Calculated properties

WReO6 (space group P4/mmm); PBEsol; energy relative to the P4/mbm order 0.475 meV/atom
FeCr3S8 (space group R-3); PBEsol; density 4.569 g/cm³; mean distance to the nearest neighbour 2.268 Å; lattice constant a 7.804 Å; lattice constant c 9.683 Å; mean distance from the Cr site to its 6 nearest neighbours 2.322 Å
ZrMoSe2Te2 (space group Cm), +2% uniaxial strain along [001]; PBE+D3(BJ); lattice constant a 14.28 Å; lattice constant b 3.207 Å; lattice constant c 6.463 Å; density 6.904 g/cm³; mean distance to the nearest neighbour 2.657 Å; shortest distance from Se to its first shell of neighbours 2.526 Å
WMoS4, sheet, +1.5% uniaxial strain in its plane, at right angles to a shortest lattice vector, other dimensions held; CHGNet 0.3.0 (machine-learned potential); energy relative to the unstrained cell 1.274 meV/atom; uniaxial stress, positive in tension 0.816 N/m
Chevrel phase LiMo6S8; GFN1-xTB (tight binding); density of states within about 0.4 eV of the Fermi level 0.718 states/eV per atom
ordered AlP0.2As0.4Sb0.4 (space group No. 8), -1.2% uniaxial strain along [001]; PBE; calculated band gap 1.01 eV
ordered NiGe0.5Si0.5 (space group No. 26), -1.2% biaxial strain in the (001) plane; MACE-MPA-0 (machine-learned potential); energy relative to the unstrained cell 2.136 meV/atom; mean in-plane stress, positive in tension -2.232 GPa
TaSe2 (tantalum diselenide), 2D sheet, -1% biaxial strain in its plane; PBEsol; mean distance to the nearest neighbour 2.579 Å; height between the outermost atoms 3.364 Å; shortest distance from Se to its first shell of neighbours 2.579 Å; longest distance from Se to its first shell of neighbours 2.579 Å
ordered Sr0.5Ca0.5TiO3 (space group No. 107); PBE; formation energy -3.14 eV/atom
ErNbO4 (erbium niobate) (space group No. 119), +1% biaxial strain in the (001) plane; PBEsol; strain normal to the (001) plane -1.228 %
CoGe (space group Pm-3m); r2SCAN; magnetic moment 0.46 μB/atom
zinc silicate phase II; rigid-ion Morse (force field); volume 11.3 Å³/atom [expt.: Zn2SiO4 (R-3): volume 12.46 Å³/atom (diffraction)]
YAl2 (yttrium dialuminide) (space group No. 227); r2SCAN (remark: without LO-TO splitting); highest zone-center phonon 392 cm-1
RbKRhF6 (rubidium potassium rhodium fluoride) (space group No. 216); PBEsol; magnetic moment 0.11 μB/atom
LiCuTi4S8 (lithium copper titanium sulfide) (space group No. 216), +2% uniaxial strain along [111]; PBE; lattice constant a 10.11 Å; density 3.338 g/cm³; mean distance to the nearest neighbour 2.343 Å; shortest distance from Cu to its first shell of neighbours 2.277 Å; longest distance from Cu to its first shell of neighbours 2.287 Å; mean transverse strain -0.605 %
In3Al2GaSe6 (indium aluminum gallium selenide), 2D sheet, +1.5% uniaxial strain along a shortest lattice vector; PBE (remark: doubtful); electron affinity 4.57 eV
TiCdH3F3 (space group No. 47), +2.4% uniaxial strain along [010], other dimensions held; PBEsol; mean distance to the nearest neighbour 1.855 Å; shortest distance from Cd to its first shell of neighbours 1.820 Å; longest distance from Cd to its first shell of neighbours 1.956 Å
L10 PtNi (space group P4/mmm), at 8 GPa; PBEsol; lowest optical phonon at the zone centre (negative if imaginary) 207.2 cm⁻¹
In4NPAs2 (space group Cm); SCAN (remark: doubtful: it includes the strain energy of another functional's geometry); energy relative to the Pm order with 62% unlike pairs 15.13 meV/atom
Tl2InI3 (thallium indium iodide) (space group No. 65), at 3 GPa; PBEsol (remark: doubtful: the gap is so narrow that the bands may be inverted); hole mass (harmonic mean over directions) 0.229 m_e
ordered Ge1.5Si1.5N4 (space group No. 5); PBEsol; electron effective mass 0.37 m_e
SnSi13 (tin silicide) (space group No. 146), on the lattice of GeSi13; LDA; calculated band gap 0.48 eV
Pb3As2O8 (space group No. 5), on the lattice of Pb3V2O8; HSE06; calculated band gap 4.71 eV
Ca3TiCBi2 (space group No. 187); SevenNet-l3i5 (machine-learned potential); elastic constant C44 21.84 GPa; highest zone-centre vibration of the computed cell 400.6 cm⁻¹